Computed values

Formula	Space group	System	experiment	Method	Remark	Refractive index n	n_max − n_min
stibiocolumbite (NbSbO4)	-	lattice parameters and atomic positions from r2SCAN+rVV10	refractive index = 2.46 (stibiocolumbite, at 589 nm, greatest principal value)	DFT (r2SCAN)	of the electrons alone, at long wavelengths	2.40	0.0545
BeAlSiO4(OH)	P21/c	on the r2SCAN+rVV10 structure	refractive index = 1.655 (euclase, single crystal, at 589 nm, single value), size of the birefringence = 0.02 (euclase, at 589 nm)	DFT (r2SCAN)	of the electrons alone, at long wavelengths	1.66	0.0198
α-Al2O3	-	-	refractive index = 1.7 (sapphire, approximate), size of the birefringence = 0.008 (corundum, ruby and sapphire varieties)	DFT-PBE	of the electrons alone, at long wavelengths	1.81	0.00938
cubic BaSnO3	Pm-3m	-	refractive index = 1.92 (cubic perovskite, single crystal, at 1800 nm)	revPBE	of the electrons alone, at long wavelengths	2.33	0.000
cubic AlSb	-	lattice parameters and atomic positions from r2SCAN+rVV10	refractive index = 3.4 (zincblende, 300 K)	r2SCAN+rVV10 with independent particles and G0W0's gap, at long wavelengths	-	3.10	0.000
fluorite-type SrCl2	-	-	refractive index = 1.6	r2SCAN+D3	of the electrons alone, at long wavelengths	1.67	0.000
Ta2ZnO6	No. 136	-	-	DFT-PBE	of the electrons alone, at long wavelengths	2.36	0.0788
ZrTe3O8	No. 206	-	-	DFT (r2SCAN)	of the electrons alone, at long wavelengths	2.09	0.000
villiaumite (NaF)	-	-	refractive index = 1.327 (298 K)	revPBE	of the electrons alone, at long wavelengths	1.35	0.000
perovskite ZrBaS3	No. 62	-	-	HSE06+D3	of the electrons alone, at long wavelengths	2.78	0.0257
B3 AlP	-	-	refractive index = 3.03 (near the band-gap wavelength)	r2SCANh	of the electrons alone, at long wavelengths	2.66	0.000
Li2B4O7	No. 110	-	refractive index = 1.5968 (at 1100 nm, in the basal plane, 293 K), size of the birefringence = 0.055 (at 1014 nm)	revPBE+D3	of the electrons alone, at long wavelengths	1.63	0.0638
cubic TiSrO3	No. 221	-	refractive index = 2.49 (average index); TiSrO3 (phase not stated): size of the birefringence = 0.0024 (single crystal, fully 18O-substituted, approximate low-temperature maximum, under 1.40 kV/cm along [110], rotating analyzer)	r2SCAN0	of the electrons alone, at long wavelengths	2.18	0.000
orthorhombic CuGeO3	Pmma	-	-	HSE06+D3	of the electrons alone, at long wavelengths	1.85	0.152
orthorhombic perovskite ScNdO3	-	-	ScNdO3 (Pnma): refractive index = 2.15 (film, ellipsometry at 400 nm)	RPBE	of the electrons alone, at long wavelengths	2.20	0.0627
chalcopyrite CdSiAs2	No. 122	-	-	revPBE	of the electrons alone, at long wavelengths	3.78	0.0724
NaBrO3	P213	-	refractive index = 1.6168 (cubic, at 589 nm)	DFT (LDA)	of the electrons alone, at long wavelengths	1.76	0.000
zinc-blende CuI	-	-	refractive index = 2.346 (at 589 nm, 298 K)	PBE0	of the electrons alone, at long wavelengths	2.21	0.000
zinc-blende BeTe	-	-	refractive index = 2.65 (at 589 nm)	revPBE+D3	of the electrons alone, at long wavelengths	2.74	0.000
B1 SrO	-	-	refractive index = 1.871 (at 589 nm)	RPBE	of the electrons alone, at long wavelengths	1.93	0.000
perovskite MnRbF3	No. 221	geometry optimized at the r²SCAN-D4 level	refractive index = 1.478 (at 589 nm)	hybrid DFT (HSE06)	on the structure from r²SCAN+D4, of the electrons alone, at long wavelengths	1.51	0.000
Fe5Y3O12	No. 230	r2SCAN+U relaxed structure	refractive index = 2.22 (single crystal, at 1153 nm)	r2SCAN+U with independent particles and HSE06's gap, at 589 nm	-	2.16	0.000
double perovskite NbInSr2O6	No. 14	-	-	DFT-PBEsol	of the electrons alone, at long wavelengths	2.18	0.0110
rock-salt LiBr	Fm-3m	-	refractive index = 1.784 (cubic, at 589 nm)	HSEsol	of the electrons alone, at long wavelengths	1.83	0.000